We ran HSE06 on GdOF (space group Pnma) and found that its calculated VBM–CBM gap is 6.90 eV.
When CaMn2N2 (space group I-4m2, #119) is calculated with r²SCAN, the mass density is 4.52 g cm⁻³, the cohesive energy (E_coh) is 4.42 eV/atom and the total DOS at the Fermi energy is 0.173 per eV per atom.
We ran r2SCAN+rVV10 on NiCoTa2Te2 (space group R3m, #160) and found that its mass density is 9.48 g cm⁻³, its cohesive energy (E_coh) is 5.50 eV/atom and its total DOS at the Fermi energy is 0.341 per eV per atom.
When TlAlSi2S6 (space group P1, #1) is calculated with r2SCAN+rVV10, the bulk modulus B0 is 33 GPa.
When Li5Ga4 (space group P-3m1, #164) is calculated with r²SCAN, the mass density is 3.91 g cm⁻³, the energy relative to competing phases is -8 meV per atom, the cohesive energy (E_coh) is 2.50 eV/atom and the total DOS at the Fermi energy is 0.14 per eV per atom. In the lab, it shows a density of 3.8 g/cm³ (trigonal, X-ray diffraction).
We ran PBE on V4B3C2 (space group Cmcm, #63) and found that its shear modulus G is 217.6 GPa and its Young modulus is 520 GPa.
When AgBe2AlTe4 (space group I-4) is calculated with HSE06, the calculated smallest valence-to-conduction band separation at the same k-point is 2.36 eV.
When HfNbNi4Si4 (space group P4/mmm, #123) is calculated with r²SCAN, the volume per atom is 13.1 Å^3/atom.
We ran r2SCANh on Li3B3N4 (space group Pbcm, #57) and found that its calculated VBM–CBM gap is 3.36 eV.
We ran r²SCAN on Rb2KTaSe4 (space group Cmc21, #36) and found that its mass density is 4.15 g cm⁻³ and its cohesive energy (E_coh) is 3.89 eV/atom.
We ran r2SCAN+rVV10 on Na2TiTeO6 (space group R3, #146) and found that its mass density is 4.33 g cm⁻³, its energy relative to competing phases is -41 meV per atom and its cohesive energy (E_coh) is 4.85 eV/atom.
We ran r²SCAN on Mg2P2O7·3H2O (space group P1, #1) and found that its volume per atom is 8.5 Å^3/atom.
We ran PBE on KCuF3 (space group P4/mbm, #127) and found that its volume per atom is 14.2 Å^3/atom. Experimentally, KCuF3 (I4/mcm) has a volume of 13.48 Å³/atom (diffraction).
We ran r2SCAN+U on CoAlF5 (space group Immm, #71) and found that its ΔEf is -3.19 eV/atom.
We ran r²SCAN on LiScS2 (space group R-3m) and found that its shear modulus G is 39.5 GPa and its Young modulus is 97 GPa.
When KAuF4 (space group I41/a, #88) is calculated with PBE, the volume per atom is 18.0 Å^3/atom. In the lab, KAuF4 (I4/mcm) shows a volume of 17.01 Å³/atom (diffraction).